Simulation summary

| Compound | Space group | Case | Functional | Remark | Result | measured |
|---|---|---|---|---|---|---|
| chromium(II) oxide | P42/mmc | - | r2SCAN+U | - | mass per unit volume 4.80 g/cm3 | - |
| YPS | P21/m | - | r²SCAN | - | mass per unit volume 4.20 g/cm3; cohesion energy 5.29 eV per atom | - |
| ScInO3 | R-3 | - | r²SCAN | - | optical permittivity ε_opt 4.32; minimum optical phonon frequency at q = 0 143 cm⁻¹; highest phonon frequency at Γ with the non-analytical term correction 672 cm⁻¹ | - |
| haydeeite (Cu3Mg(OH)6Cl2) | - | - | r2SCAN+rVV10 | - | V/N 10.6 A^3/atom | volume = 10.88 Å³/atom (293 K, diffraction) |
| KSmO2 | R-3m | - | HSE | 4f levels left out | calculated minimum direct band gap 5.38 eV | - |
| CeThBr7 | R3m | - | r2SCAN+U | the magnetic order is undecided | maximum local magnetic moment 1.00 μ_B; saturation magnetization 0.01 T; lowest energy among non-FM spin configurations, referenced to FM 0.0 meV per magnetic atom | - |
| Na2ZnSiTe4 | I-42m | - | HSEsol | - | magnetic moment per atom 0.00 Bohr magnetons per atom | - |
| SnBr2 | Pbcn | - | HSE | - | calculated minimum direct band gap 2.63 eV | SnBr2 (Pnma): band gap = 3.4 eV (powder, 300 K, diffuse reflectance) |
| Pa2C2Te | I4/mmm | - | GGA-PBE | - | magnetic moment per atom 0.00 Bohr magnetons per atom | - |
| NaSi2BO6 | C2 | gap: HSE06, wavelength: 589, thickness: 500 | r2SCAN with independent particles and HSE06's gap, where absorption reaches 1 per μm | - | photon energy at which the absorption coefficient reaches 1 μm⁻¹ 8.18 eV | - |
| CdFeInS4 | P3m1 | - | r²SCAN | - | maximum local magnetic moment 3.49 μ_B; saturation magnetization 0.00 T; lowest energy among non-FM spin configurations, referenced to FM -276.4 meV per magnetic atom | - |
| FeRuSb2O8 | Imm2 | - | r2SCAN+U | - | formation energy -1.56 eV per atom | - |